Compound & Space group & Method & Bulk modulus [GPa] & measured \\
\hline
Fe2O3 & P1 & r2SCAN+U & 176 & Fe2O3 (haematite, R-3c): bulk modulus 222 GPa (298 K, isothermal, K' fixed at 4.53, X-ray diffraction) \\
Bi2V2O7 & Cc & r2SCAN+U & 98 & - \\
Co$_{2}$V$_{2}$O$_{7}$ (cobalt pyrovanadate) & C2/c, #15 & r2SCAN+U & 68 & - \\
Ir$_{25}$Mn$_{3}$ & R3, #146 & r2SCAN & 332 & - \\
α-VSr$_{2}$O$_{4}$ & - & r2SCAN+U & 131 & bulk modulus 135 GPa (powder, Vinet fit) \\
chalcopyrite lithium indium diselenide & - & r2SCAN+rVV10 & 36 & - \\
CuFeO$_{3}$H$_{2}$F & P2$_{1}$/m, #11 & r2SCAN+U+rVV10 & 62 & - \\
Ba$_{4}$Sb$_{2}$S & I$\bar{4}$2d, #122 & r2SCAN+rVV10 & 30 & - \\
V$_{3}$Si$_{2}$O$_{8}$ & Pc, #7 & r2SCAN+U & 186 & - \\
Fe$_{2}$LuGeC & Cmcm, #63 & r2SCAN & 142 & - \\
CoMgN & P4$_{2}$/mmc, #131 & PBEsol & 128 & - \\
SnFe$_{2}$CdAg$_{4}$O$_{8}$ & P1, #1 & r2SCAN & 83 & - \\
SnSc$_{3}$Fe$_{3}$CoO$_{12}$ & P6$_{3}$mc, #186 & r2SCAN+U & 172 & - \\
Be$_{8}$Pd$_{7}$Fe & Pm$\bar{3}$m, #221 & r2SCAN & 190 & - \\
MnO2 & Pa-3 & r2SCAN+U & 260 & MnO2 (phase not stated): bulk modulus 340 GPa (polycrystal, adiabatic, Birch-Murnaghan fit, initial density 4.31 g/cm3, shock-wave Hugoniot) \\
V2RuGe6 & C222 & r2SCAN & 155 & - \\
MoNiP & P-62m & r2SCAN & 257 & - \\
VCuO$_{3}$ & Im$\bar{3}$, #204 & r2SCAN & 242 & - \\
Tm$_{2}$S$_{3}$ (thulium(III) sulfide) & P$\bar{6}$2m, #189 & r2SCAN & 23 & - \\
Co$_{3}$Mn$_{2}$CrB$_{3}$ & Pmma, #51 & r2SCAN & 229 & - \\
BiCaNa & P4/nmm, #129 & r2SCAN & 30 & - \\
V$_{2}$O$_{5}$ (vanadium pentoxide) & C2/m, #12 & r2SCAN+U+rVV10 & 58 & V2O5 (Pmmn): bulk modulus 50 GPa \\
Fe$_{12}$V$_{5}$O$_{30}$P & C2, #5 & r2SCAN+U & 129 & - \\
Ti$_{4}$NiN$_{3}$ & P6$_{3}$/mmc, #194 & r2SCAN & 234 & - \\